Calculated properties

Within GGA-PBE, orthorhombic TaNb<sub>2</sub>C<sub>3</sub> (Immm) (in the TaNb<sub>2</sub>N<sub>3</sub> lattice) is found to have a D(E) averaged from about 0.2 eV below to about 0.2 eV above E<sub>F</sub> of 0.323 states/eV per atom. Within TPSS, Ti<sub>2</sub>InC MAX phase is found to have a D(E) averaged from about 0.2 eV below to about 0.2 eV above E<sub>F</sub> of 0.302 states/eV per atom. Within LDA (VWN), tetragonal TaAl (P4/mmm) (remark: doubtful) is found to have a D(E) averaged from about 0.2 eV below to about 0.2 eV above E<sub>F</sub> of 0.365 states/eV per atom. Ti3V2N5 (R-3m) (+3% uniaxial strain along [0001], other dimensions held) was studied in GGA-PBEsol (remark: doubtful), where its D(E) averaged from about 0.2 eV below to about 0.2 eV above E<sub>F</sub> equals 0.521 states/eV per atom and its energy difference ΔE with respect to the unstrained lattice equals 12.64 meV atom⁻¹. tetragonal HgMgSeTe (P4/mmm) was studied in LDA, where its D(E) averaged from about 0.2 eV below to about 0.2 eV above E<sub>F</sub> equals 0.270 states/eV per atom and its mean carrier speed at the Fermi energy equals 7.786 10⁵ m/s. Within GGA-PBEsol, rhombohedral Zr<sub>2</sub>AsO (R-3m) (pressurized to 7.5 GPa) is found to have a D(E) averaged from about 0.2 eV below to about 0.2 eV above E<sub>F</sub> of 0.532 states/eV per atom and a mean carrier speed at the Fermi energy of 4.658 10⁵ m/s. ZrNb2N3 (P-3m1) was studied in LAK, where its D(E) averaged from about 0.2 eV below to about 0.2 eV above E<sub>F</sub> equals 0.411 states/eV per atom. Within GGA-PBE, VZrC2 (P4/mmm) (on the lattice of HfZrC2) is found to have a D(E) averaged from about 0.2 eV below to about 0.2 eV above E<sub>F</sub> of 0.595 states/eV per atom, a mean carrier speed at the Fermi energy of 3.391 10⁵ m/s, a spin polarization around the Fermi energy of 14.76 %, a Voigt–Reuss–Hill shear modulus of 114.0 GPa, a Young's modulus (Voigt–Reuss–Hill average) of 262.9 GPa and a single-crystal elastic constant C11 of 302.6 GPa. Within GGA-PBEsol, Ce4AuPdCu2 (Pmmm) is found to have a D(E) averaged from about 0.2 eV below to about 0.2 eV above E<sub>F</sub> of 2.279 states/eV per atom. monoclinic TaW<sub>2</sub>Mo<sub>3</sub> (Pm) was studied in LDA, where its D(E) averaged from about 0.2 eV below to about 0.2 eV above E<sub>F</sub> equals 0.459 states/eV per atom. Within rev-vdW-DF2, Hf2TiSe4Te2 (P3m1) (on the lattice of Hf2ZrSe4Te2) is found to have a D(E) averaged from about 0.2 eV below to about 0.2 eV above E<sub>F</sub> of 0.335 states/eV per atom. cubic PtMg<sub>2</sub> (Fm-3m) was studied in revPBE, where its D(E) averaged from about 0.2 eV below to about 0.2 eV above E<sub>F</sub> equals 0.301 states/eV per atom, its mean carrier speed at the Fermi energy equals 9.574 10⁵ m/s, its Voigt–Reuss–Hill shear modulus equals 24.70 GPa, its Young's modulus (Voigt–Reuss–Hill average) equals 65.83 GPa, its single-crystal elastic constant C11 equals 104.5 GPa and its single-crystal elastic constant C12 equals 45.91 GPa. Within WC, hexagonal Hf<sub>4</sub>CdSnC<sub>2</sub> (P-6m2) is found to have a D(E) averaged from about 0.2 eV below to about 0.2 eV above E<sub>F</sub> of 0.341 states/eV per atom. Within r²SCAN, B2 WMo (Pm-3m) is found to have a D(E) averaged from about 0.2 eV below to about 0.2 eV above E<sub>F</sub> of 0.485 states/eV per atom. Experiment gives FeO (Fm-3m) an ordered moment of 4.03 μB (for Fe, for the composition Fe₀.₉₉O, at 8 K, by neutron diffraction, on a powder). rocksalt iron(II) oxide (ε<sub>biax</sub> = +0.5% in the (001) plane) was studied in GGA-PBEsol, where its D(E) averaged from about 0.2 eV below to about 0.2 eV above E<sub>F</sub> equals 0.655 states/eV per atom, its mean carrier speed at the Fermi energy equals 3.128 10⁵ m/s, its spin polarization around the Fermi energy equals -93.79 %, its max. atomic spin moment m<sub>s</sub> equals 3.604 μ_B, its energy difference ΔE with respect to the unstrained lattice equals 0.416 meV atom⁻¹ and its average in-plane stress (σ<sub>xx</sub> + σ<sub>yy</sub>)/2 (tensile > 0) equals 1.487 GPa. Within GGA-PBEsol, SmLa (P4/mmm) is found to have a D(E) averaged from about 0.2 eV below to about 0.2 eV above E<sub>F</sub> of 4.553 states/eV per atom, a mean carrier speed at the Fermi energy of 1.247 10⁵ m/s, a spin polarization around the Fermi energy of 71.21 % and a max. atomic spin moment m<sub>s</sub> of 5.566 μ_B. tetragonal PbCuH<sub>4</sub> (P4/mmm) was studied in GGA-PBEsol, where its D(E) averaged from about 0.2 eV below to about 0.2 eV above E<sub>F</sub> equals 0.198 states/eV per atom, its single-crystal elastic constant C11 equals 76.47 GPa, its single-crystal elastic constant C12 equals 90.34 GPa, its single-crystal elastic constant C13 equals 42.51 GPa, its single-crystal elastic constant C33 equals 94.79 GPa and its single-crystal elastic constant C44 equals -11.27 GPa. When unstrained LaMnSi2 (TbFeSi2 type, Cmcm) is measured, the ordered moment is 2.07 μB (for Mn, neutron diffraction). Within GGA-PBE, orthorhombic LaMnSi<sub>2</sub> (Cmcm) (ε<sub>biax</sub> = +2% in the (010) plane) is found to have a D(E) averaged from about 0.2 eV below to about 0.2 eV above E<sub>F</sub> of 0.496 states/eV per atom, a spin polarization around the Fermi energy of -27.02 % and a max. atomic spin moment m<sub>s</sub> of 1.828 μ_B. rhombohedral CdMnO<sub>2</sub> (R-3m) (ε<sub>biax</sub> = -1.2% in the (0001) plane) was studied in GGA-PBEsol (remark: doubtful), where its D(E) averaged from about 0.2 eV below to about 0.2 eV above E<sub>F</sub> equals 0.179 states/eV per atom and its spin polarization around the Fermi energy equals 84.11 %. Within r2SCAN+rVV10, TaTiSe2Te2 (P3m1) is found to have a D(E) averaged from about 0.2 eV below to about 0.2 eV above E<sub>F</sub> of 0.537 states/eV per atom. Rh2CdSn (Fm-3m) was studied in r2SCAN+rVV10, where its D(E) averaged from about 0.2 eV below to about 0.2 eV above E<sub>F</sub> equals 0.569 states/eV per atom and its mean carrier speed at the Fermi energy equals 3.990 10⁵ m/s. Within r²SCAN, delta-WN (P-6m2) is found to have a D(E) averaged from about 0.2 eV below to about 0.2 eV above E<sub>F</sub> of 0.476 states/eV per atom and a mean carrier speed at the Fermi energy of 7.539 10⁵ m/s. Within LDA, MnCoNi2 (Pmmm) (remark: not the ground state) is found to have a D(E) averaged from about 0.2 eV below to about 0.2 eV above E<sub>F</sub> of 1.678 states/eV per atom, a mean carrier speed at the Fermi energy of 1.747 10⁵ m/s, a spin polarization around the Fermi energy of 3.57 % and a max. atomic spin moment m<sub>s</sub> of 1.462 μ_B. Within revPBE, orthorhombic NbW<sub>2</sub>Mo<sub>3</sub> (Cmm2) (ε<sub>biax</sub> = -3% in the (010) plane) is found to have a D(E) averaged from about 0.2 eV below to about 0.2 eV above E<sub>F</sub> of 0.510 states/eV per atom. PbZn2N2 (P2/m) was studied in r²SCAN, where its D(E) averaged from about 0.2 eV below to about 0.2 eV above E<sub>F</sub> equals 0.175 states/eV per atom. Within GGA-PBE, rhombohedral In<sub>3</sub>B<sub>2</sub>PSb<sub>4</sub> (R3m) is found to have a D(E) averaged from about 0.2 eV below to about 0.2 eV above E<sub>F</sub> of 0.143 states/eV per atom. Within LDA, hexagonal Sn<sub>2</sub>SiC (P-6m2) is found to have a D(E) averaged from about 0.2 eV below to about 0.2 eV above E<sub>F</sub> of 0.562 states/eV per atom and a mean carrier speed at the Fermi energy of 5.955 10⁵ m/s. LiPbAlBi2 (Pmmm) (+1.2% biaxial strain in the (001) plane) was studied in GGA-PBEsol (remark: doubtful: the k-mesh, or the interpolation on it, may be too coarse), where its D(E) averaged from about 0.2 eV below to about 0.2 eV above E<sub>F</sub> equals 0.537 states/eV per atom. Within r²SCAN, tetragonal PrPdInO<sub>4</sub> (I4mm) is found to have a D(E) averaged from about 0.2 eV below to about 0.2 eV above E<sub>F</sub> of 1.185 states/eV per atom, a spin polarization around the Fermi energy of 95.09 % and a max. atomic spin moment m<sub>s</sub> of 1.673 μ_B. Within r²SCAN, AlB2-type tantalum diboride is found to have a D(E) averaged from about 0.2 eV below to about 0.2 eV above E<sub>F</sub> of 0.333 states/eV per atom and a mean carrier speed at the Fermi energy of 8.961 10⁵ m/s. Laves phase RbBi<sub>2</sub> (ε<sub>biax</sub> = +2% in the (001) plane) was studied in GGA-PBEsol (remark: doubtful: the k-mesh, or the interpolation on it, may be too coarse), where its D(E) averaged from about 0.2 eV below to about 0.2 eV above E<sub>F</sub> equals 0.653 states/eV per atom. Within PBEsol+D3, rocksalt aluminum arsenide is found to have a D(E) averaged from about 0.2 eV below to about 0.2 eV above E<sub>F</sub> of 0.384 states/eV per atom and a mean carrier speed at the Fermi energy of 7.646 10⁵ m/s.